DFT results

1. Hf₂ZrIn₃ (space group Cmmm, no. 65): GGA-PBEsol volume per atom 21 Å3/atom
2. Cu2HgSnSe3Te (space group Cm): GGA-PBEsol volume per atom 25 Å3/atom
3. Ca₂AgN (space group Cmcm, no. 63): PET-OMAD-S (machine-learned potential) volume per atom 20 Å3/atom
4. CdMg3Zn2Te6 (space group Cm): r2SCAN meta-GGA volume per atom 32 Å3/atom
5. Sr4Sn3Si (space group Pmm2): MACE-MPA-0 (machine-learned potential) volume per atom 33 Å3/atom
6. Mg₅ZnO₆ (space group P4̄m2, no. 115): GGA-PBEsol volume per atom 15 Å3/atom
7. GeGaSbSe (space group P3m1, no. 156): PET-OMAD-S+D3(BJ) (machine-learned potential) (remark: doubtful: it relaxed to a cell whose proportions differ from the given one's by over 8%) volume per atom 25 Å3/atom
8. TaAu₅ (space group P6̄2m, no. 189): r2SCAN meta-GGA volume per atom 17 Å3/atom
9. NbMo (space group Pm3̄m, no. 221): GGA-PBEsol volume per atom 16 Å3/atom
10. CrTiHfN3 (space group P3m1): GGA-PBEsol (remark: not the ground state) volume per atom 10 Å3/atom
11. TaSbO₅ (space group Pmc2₁, no. 26): MACE-MPA-0+D3(BJ) (machine-learned potential) (remark: doubtful: the cells may differ in a second way, such as a distortion that only some of them made, so their differences needn't come from the stated change) volume per atom 14 Å3/atom
12. Y₂Fe₂CSi₂ (space group C2/m, no. 12): r2SCAN meta-GGA volume per atom 15 Å3/atom
13. calcium nitride (space group C2/m, no. 12): GGA-PBEsol volume per atom 17 Å3/atom
14. FeCo₄Ni₄ (space group I4/mmm, no. 139): PET-OMat-S (machine-learned potential) volume per atom 11 Å3/atom
15. Mn₂Fe₂Co (space group Cm, no. 8): PET-OMat-S (machine-learned potential) volume per atom 11 Å3/atom
16. CdHg3BeSTe4 (space group Pm): HSE06 hybrid DFT (remark: doubtful: the k-mesh, or the interpolation on it, may be too coarse) volume per atom 31 Å3/atom
17. BaGa₂Ge₂ (space group P3̄m1, no. 164): DFT-LDA volume per atom 24 Å3/atom
18. MgBi2O6 (space group P42/mnm): PET-OMat-S (machine-learned potential) volume per atom 13 Å3/atom
19. NaSr₄Ta₃O₁₂ (space group Im3̄m, no. 229): GGA-PBEsol volume per atom 13 Å3/atom
20. KNaTeBr₆ (space group P312, no. 149): PET-OMat-S (machine-learned potential) volume per atom 39 Å3/atom
21. Nb3VO10 (space group Pm): HSE06+D3 volume per atom 13 Å3/atom
22. YScPd₂Ga₂ (space group P3̄m1, no. 164): PET-OMAD-S (machine-learned potential) volume per atom 18 Å3/atom
23. ScTaO4 (space group P21): r2SCAN meta-GGA volume per atom 11 Å3/atom
24. pyrite palladium diselenide: HSE06 hybrid DFT volume per atom 20 Å3/atom [measured: PdSe2 (Pbca): volume 21.20 Å³/atom (diffraction)]